Calculated properties

Hf₃TiC₂Se₂ in P3̄m1 by r2SCAN => density of states within about 0.4 eV of the Fermi energy 0.225 states/eV per atom
Lu₃O in P6₃22 by optPBE-vdW => average volume per atom 21.3 Å3/atom
Rb₂SbSeCl₅ in I4mm by r2SCANh => computed min. direct gap 1.094 eV, median optical transition energy 8.493 eV
VCoGe in Pnma, +1% equibiaxial strain in (100) by r2SCAN => density of states within about 0.4 eV of the Fermi energy 0.825 states/eV per atom, strain energy 2.748 meV/atom, mean in-plane normal stress in the tension-positive convention 3.519 GPa
stannite Cu₂ZnSiTe₄, +0.8% equibiaxial strain in (001) by r2SCAN => strain energy 0.870 meV/atom, mean in-plane normal stress in the tension-positive convention 0.590 GPa
Cs₃O₄F in I4/mmm by TPSS (remark: doubtful: it includes the strain energy of another functional's geometry) => enthalpy of formation -1.20 eV/atom
EuPdRuGe2 in I-4m2 by MACE-MPA-0 (machine-learned potential) => c44 47.30 GPa, ν_VRH 0.301, v_L (polycrystal) 4.014 km/s, polycrystalline shear wave velocity 2.143 km/s, θ_D^el 266.4 K
CrPt4Au3 in I4/mmm, on the lattice of CrPt4Cu3 by BEEF-vdW => density of states within about 0.2 eV of the Fermi energy 0.594 states/eV per atom, spin polarization near the Fermi level 31.83 %, largest local spin magnetic moment μ_spin 2.430 μ_B
Cu₂ZnGa₂S₅ in Cm by MACE-MPA-0+D3(BJ) (machine-learned potential) => K_0 81 GPa
ZrTaNi₂Ge₄ in P4mm by LDA => density of states within about 0.2 eV of the Fermi energy 0.755 states/eV per atom
S₂As₂O₉ in P2₁/c, under 1 GPa pressure by r2SCAN+D3(BJ) => minimum optical phonon frequency ω_min at the Γ point (imaginary modes negative) 27.84 1/cm
TaCo4Cu in F-43m, +3% biaxial strain in the (001) plane by r2SCAN (remark: doubtful) => net magnetic moment μ 0.90 μB per atom
Ni3Cu in Pmm2 by LDA => enthalpy of formation 0.04 eV/atom
Cu₂Ag₇ in P3̄1m, under 6 GPa pressure by optB86b-vdW => density of states within about 0.2 eV of the Fermi energy 0.235 states/eV per atom
Li₂CaAg₂Bi₂ in R3̄m by TASK => density of states within about 0.2 eV of the Fermi energy 0.114 states/eV per atom
TaTiV₅Pd in Immm by MS-B86bl => density of states within about 0.2 eV of the Fermi energy 1.481 states/eV per atom
Pb₂GeSiP₄ in I4̄ by PET-OMat-S (machine-learned potential) => enthalpy of formation 0.03 eV/atom
MgZnO2 in I-42d, +0.75% biaxial strain in the (001) plane by GW (G0W0 from PBE) => computed min. direct gap 3.760 eV; vs observed: MgZnO2 (alloy, P63mc): band gap = 4.5 eV (film)
Al₇N₂P₂Sb₃ in R3m by PBEsol => density of states within about 0.4 eV of the Fermi energy 0.193 states/eV per atom
Ca₄Se₃ in R3̄m by r2SCAN => average volume per atom 29.1 Å3/atom
CeNF in R3̄m, [11̄00]–[0001] shear strain: +3.6% by HSE06 => average nearest-neighbor distance 2.311 angstrom, minimum distance from F to its nearest neighbors 2.496 angstrom, maximum distance from F to its first-shell neighbors 2.850 angstrom
Sc6AlGaO2 in Fmmm, -1% uniaxial strain along [010] by MACE-MPA-0 (machine-learned potential) => average volume per atom 17.1 Å3/atom
TaNb₂W₃Al₂ in C2 by r2SCAN => density of states within about 0.2 eV of the Fermi energy 0.951 states/eV per atom
GaAl₅P₆ in P31m, uniaxial [112̄0] strain of +0.5% by SevenNet-l3i5 (machine-learned potential) => average volume per atom 20.9 Å3/atom
Ga3AlSe2S2 in P3m1 by rev-vdW-DF2 => enthalpy of formation -0.71 eV/atom
Zr₃In₂Ga in P4/mmm, -2.25% uniaxial deformation along [100], cell otherwise fixed by HSE06 => computed band gap 0.00 eV
W₂Mo₂SSe₇ in P3m1, +1.5% equibiaxial strain in (0001) by GFN1-xTB (tight binding) (remark: doubtful: it relaxed to a cell whose proportions differ from the given one's by over 8%) => average volume per atom 19.5 Å3/atom
Ir₂SnB₂ in I4/mmm by LDA => average volume per atom 12.6 Å3/atom
Fe2Co in I4/mmm by PBEsol => ν_VRH 0.294, v_L (polycrystal) 6.462 km/s, polycrystalline shear wave velocity 3.493 km/s, θ_D^el 521.2 K
SrAu₃ in R3̄m by PET-OMat-S (machine-learned potential) => enthalpy of formation -0.56 eV/atom
Hf₂Zr₂S₇Se in P3m1 by rev-vdW-DF2 => directionally averaged hole effective mass (harmonic mean) 0.299 m₀, median optical transition energy 3.208 eV
Ca2Eu2Ni3B5 in C2/m by PBE+U => enthalpy of formation 0.14 eV/atom